* AgCuGa2STe3 in Cm, biaxially strained by +1.5% in the (001) plane: GGA-PBEsol volume 26.1 Å³ per atom
* IrNaSe2 in R-3m: HSE06 hybrid DFT volume 20.5 Å³ per atom
* LaYRhGe in Amm2: optB86b-vdW volume 23.4 Å³ per atom
* Sn2GeSi in Pmm2, +0.75% biaxial strain in the (001) plane: HSE06 hybrid DFT volume 28.1 Å³ per atom
* SbSeY2 in R-3m: mBEEF volume 26.9 Å³ per atom
* MgCN2 (magnesium cyanamide) in R-3m, ε_[11-20] = -3%, uniaxial: PET-MAD-S 1.6 (machine-learned potential) volume 10.7 Å³ per atom
* InMgNSc2 in P4/mmm: MACE-MPA-0 (machine-learned potential) volume 17.4 Å³ per atom
* Se2SnTe2Ti in P3m1: DFT-LDA volume 25.0 Å³ per atom
* AlIrMgZr in F-43m: HSE06 hybrid DFT volume 16.4 Å³ per atom
* ordered AlAs0.5Sb0.5 in P4/nmm: AM05 volume 20.4 Å³ per atom
* Cs2PbMnBr6 in P-3m1: HSE06 hybrid DFT (remark: doubtful: two programs disagree under PBEsol) volume 39.6 Å³ per atom
* InGaBP3 in P63mc, -3% biaxial strain in the (0001) plane: GAM volume 18.3 Å³ per atom
* Cd3Nb in Pm-3m: GGA-PBEsol volume 18.9 Å³ per atom; vs experimental value: volume = 18.72 Å³/atom (diffraction)
* Cd2Se2Te3Zn3 in R3m: r2SCAN meta-GGA volume 28.7 Å³ per atom
* cubic strontium chloride: rev-vdW-DF2 volume 28.6 Å³ per atom; vs experimental value: volume = 28.30 Å³/atom (diffraction)
* TlHTe in P-1: rVV10 (remark: doubtful: it relaxed to a cell whose proportions differ from the given one's by over 8%) volume 30.0 Å³ per atom
* Al2LaPt2Zn in P-3m1: DFT-LDA volume 18.2 Å³ per atom
* CdMgSe3Zn in R3m: PET-OMAD-S (machine-learned potential) volume 25.5 Å³ per atom
* N2W3 in R-3c: GGA-PBEsol volume 11.3 Å³ per atom
* NbPt in P4/mmm: PET-OMat-S (machine-learned potential) volume 16.5 Å³ per atom
* NaIn2BiI6 in R3: GGA-PBEsol volume 42.0 Å³ per atom
* Fe (iron) in Fm-3m: TM (remark: doubtful) volume 10.0 Å³ per atom; vs experimental value: volume = 11.58 Å³/atom (diffraction)
* Pb7SnS8 in P4/mmm: PET-OMat-S (machine-learned potential) volume 26.8 Å³ per atom
* NiV5 in Cmmm, under 3 GPa pressure: r2SCAN meta-GGA volume 12.5 Å³ per atom